Simulation summary

Crystal & Space group & Method & Electronic permittivity by r2SCAN & measured \\
\hline
Tl2GeCl4 & Aea2 & DFT-r2SCAN & 4.12 & - \\
LiTlO & R$\bar{3}$m, no. 166 & DFT-r2SCAN & 6.66 & - \\
Li$_2$TaSbO$_6$ & P$\bar{1}$, no. 2 & DFT-r2SCAN & 3.53 & - \\
antimony triiodide (SbI$_3$) & C2/m, no. 12 & DFT-r2SCAN & 6.55 & SbI3 (R-3): electronic permittivity = 5.3 (in the basal plane) \\
YGaGeO5 & Pbam & DFT-r2SCAN & 3.88 & - \\
TlBa$_2$Nb$_3$O$_{10}$ & P4/mmm, no. 123 & DFT-r2SCAN & 4.77 & - \\
Cs$_3$Ag$_2$Ge$_2$Cl$_9$ & Cm, no. 8 & DFT-r2SCAN & 3.76 & - \\
BeScON & P3m1, no. 156 & DFT-r2SCAN & 5.22 & - \\
K$_2$NbO$_3$(OH) & Cm, no. 8 & DFT-r2SCAN & 3.63 & - \\
Ge2ON2 & Cmc21 & DFT-r2SCAN & 3.86 & - \\
Cs$_2$CaSiO$_4$ & P2$_1$/m, no. 11 & DFT-r2SCAN & 2.97 & - \\
K$_4$S$_3$Cl$_2$ & Pnma, no. 62 & DFT-r2SCAN & 3.03 & - \\
rubidium chlorate (RbClO$_3$) & R3m, no. 160 & DFT-r2SCAN & 2.39 & - \\
Tl2BrCl & R-3m & DFT-r2SCAN & 4.48 & - \\
Pb4Al2O7 & P-3m1 & DFT-r2SCAN & 4.87 & - \\
cesium silver antimony bromide double perovskite & Fm$\bar{3}$m, no. 225 & DFT-r2SCAN & 5.10 & - \\
elpasolite Cs$_2$KBiCl$_6$ & - & DFT-r2SCAN & 2.76 & - \\
Sr$_2$GaHf$_2$N$_5$ & P3m1, no. 156 & DFT-r2SCAN & 7.73 & - \\
KIBr$_2$Cl$_2$ & I4cm, no. 108 & DFT-r2SCAN & 3.99 & - \\
CsGe$_4$(SeH)$_3$Se$_7$ & R3, no. 146 & DFT-r2SCAN & 4.46 & - \\
bismite (bismuth oxide) & - & DFT-r2SCAN & 6.10 & - \\
KSnP & P6$_3$mc, no. 186 & DFT-r2SCAN & 7.84 & - \\
SrMgAsH & P3m1, no. 156 & DFT-r2SCAN & 6.91 & - \\
MgCd(SCN)$_4$ & I$\bar{4}$, no. 82 & DFT-r2SCAN & 3.09 & - \\
Sn2TeI2 & R-3m & DFT-r2SCAN & 11.49 & - \\
Ba$_3$BiN & R3m, no. 160 & DFT-r2SCAN & 9.98 & - \\
delafossite LuAgO2 & R-3m & DFT-r2SCAN & 4.84 & - \\
AlSiP$_3$ & Pnma, no. 62 & DFT-r2SCAN & 11.99 & - \\
WCsAsO6 & P3 & DFT-r2SCAN & 3.45 & - \\
YTeI & Pmmn, no. 59 & DFT-r2SCAN & 5.86 & - \\
ZnIBr3 & Fddd & DFT-r2SCAN & 4.20 & - \\
Li$_2$ClF$_3$ & C2/m, no. 12 & DFT-r2SCAN & 2.57 & - \\